Calculated properties

| formula | space group | case | theory | average volume per atom [Å^3/atom] | experimental value |
|---|---|---|---|---|---|
| AgBiTe2 | R-3m, rhombohedral | - | r2SCAN+rVV10 | 29.0 | AgBiTe2 (P-3m1): volume 29.89 Å³/atom (diffraction) |
| CsNiO2 | C2/m, monoclinic | - | DFT-r2SCAN | 21.8 | - |
| CuAlGeTe4 | I-4 | - | r2SCAN+rVV10 | 29.1 | - |
| SrH2 | Fm-3m, cubic | - | DFT-r2SCAN | 16.8 | SrH2 (Pnma): volume 14.93 Å³/atom (293 K, diffraction) |
| Ag2S3 | C2/c, monoclinic | - | DFT-HSE06 | 26.1 | - |
| CaCu2O4 | I41/a, tetragonal | - | DFT-r2SCAN | 10.9 | - |
| ScTiP | P4/nmm, tetragonal | spin polarization neglected | DFT-r2SCAN | 16.6 | - |
| CaRu2As2 | I4/mmm, tetragonal | - | r2SCAN+rVV10 | 17.9 | - |
| Li5IrZn2 | R-3m, rhombohedral | - | DFT-r2SCAN | 15.1 | - |
| Ni2GaGe3 | P-4m2, tetragonal | - | DFT-r2SCAN | 15.0 | - |
| LaBi3Te6 | P21/m, monoclinic | - | r2SCAN+rVV10 | 35.6 | - |
| LiPtH3 | Cmcm | - | DFT-r2SCAN | 9.4 | - |
| Cu2FeO2(BO3) ludwigite | - | - | r2SCAN+U | 9.9 | - |
| Sc2MgO | R-3m, rhombohedral | - | DFT-r2SCAN | 17.2 | - |
| NbVCl6 | P2/m, monoclinic | - | r2SCAN+U+rVV10 | 23.4 | - |
| Bi2Ge3Se6 | R-3m, rhombohedral | - | vdW-DF-cx | 24.8 | - |
| defect zinc blende Si3P4 | - | - | LAK | 19.3 | - |
| Ga2AlAsSe3 | Cm | - | r2SCAN+rVV10 | 24.1 | - |
| KOH | Cmc21, orthorhombic | - | r2SCAN+rVV10 | 13.2 | KOH (P21/c): volume 14.04 Å³/atom (diffraction) |
| full-Heusler Co2VGa | - | - | DFT-r2SCAN | 11.7 | volume 12.08 Å³/atom (diffraction) |
| Ag3ZrF7 | Cm, monoclinic | - | DFT-r2SCAN | 14.5 | - |
| PrFeCo4 | P-6m2, hexagonal | - | DFT-r2SCAN | 14.7 | - |
| ScTe2 | Immm, orthorhombic | - | r2SCAN+rVV10 | 27.0 | - |
| IrVO5 | Pnma | - | r2SCAN+U | 15.3 | - |